Calculated properties

CsBiMgSe3 (Cmcm, #63) / r2SCANh / volume 32.8 Å3/atom
Ba2Ir3O10 (C2/m, #12) / r2SCAN meta-GGA / volume 13.0 Å3/atom
KCu7S4 (P1, #1) / r2SCAN meta-GGA / volume 16.3 Å3/atom
La2CdSe4 (Fd-3m) / r2SCAN+rVV10 / volume 32.0 Å3/atom
Ag2Au5 (C2/c, #15) / r2SCAN meta-GGA / volume 17.5 Å3/atom
Cu2TiTe3 (C2/m) / r2SCAN+rVV10 / volume 23.1 Å3/atom; vs experiment: volume = 22.98 Å³/atom (diffraction)
K2Sr3Br8 (C2/m, #12) / r2SCAN meta-GGA / volume 41.0 Å3/atom
Sr2MgGa3 (Cm) / r2SCAN meta-GGA / volume 25.2 Å3/atom
rock-salt TiC (Fm-3m), no spin / r2SCAN+rVV10 / volume 10.1 Å3/atom; vs experiment: TiC (Fm-3m): volume = 10.13 Å³/atom (diffraction)
NiOsSb4 (P21/c, #14) / r2SCAN meta-GGA / volume 21.8 Å3/atom
Pr5CoSb2 (Pnma, #62) / r2SCAN+rVV10 / volume 29.5 Å3/atom
LaBN2 (P-1) / r2SCAN meta-GGA / volume 12.8 Å3/atom; vs experiment: volume = 12.64 Å³/atom (diffraction)
Ba3SrTa2O9 (P-3m1) / HSE06 hybrid DFT / volume 15.6 Å3/atom; vs experiment: Ba3SrTa2O9 (P63/mmc): volume = 16.34 Å³/atom (diffraction)
Al32F (P-43m), no spin / r2SCAN meta-GGA / volume 15.8 Å3/atom
In15IrSe16S8 (Cm, #8) / r2SCANh / volume 33.6 Å3/atom
MnVO4 (Cmcm, #63) / r2SCAN+U / volume 12.0 Å3/atom
TiMo2AlC2 (P63/mmc) / r2SCAN meta-GGA / volume 12.1 Å3/atom
CrAu5 (Cmmm, #65) / r2SCAN meta-GGA / volume 17.2 Å3/atom
ZrOsAs (Pnma, #62) / r2SCAN meta-GGA / volume 16.6 Å3/atom
MnGa2I8 (C2/m, #12) / r2SCAN+U+rVV10 / volume 39.0 Å3/atom
Ni5Zn2Si (Cmmm, #65) / r2SCAN meta-GGA / volume 11.1 Å3/atom
Zr5Te8 (R-3m) / r2SCAN+rVV10 / volume 29.0 Å3/atom
TaFeGe (Pnma, #62) / r2SCAN meta-GGA / volume 14.5 Å3/atom
LaAg4Ga2 (Cmmm, #65) / r2SCAN meta-GGA / volume 20.0 Å3/atom
Hg3Cd8RuSe12 (P1, #1) / r2SCAN+rVV10 / volume 27.9 Å3/atom
Al5Se8 (F-43m, #216) / r2SCAN meta-GGA / volume 21.9 Å3/atom
Hf3CoGe3 (C2/m, #12) / r2SCAN meta-GGA / volume 16.9 Å3/atom
Nd2Fe4Ir13 (R3m, #160) / r2SCAN meta-GGA / volume 15.7 Å3/atom
TcAl2 (Fddd) / r2SCAN meta-GGA / volume 14.3 Å3/atom
beta-K2SO4-type K2SeO4 / r2SCAN+rVV10 / volume 16.4 Å3/atom; vs experiment: volume = 17.19 Å³/atom (diffraction)
TiTaN (P3m1, #156) / r2SCAN meta-GGA / volume 12.8 Å3/atom
PrCuAl2 (R-3m, #166) / r2SCAN meta-GGA / volume 19.1 Å3/atom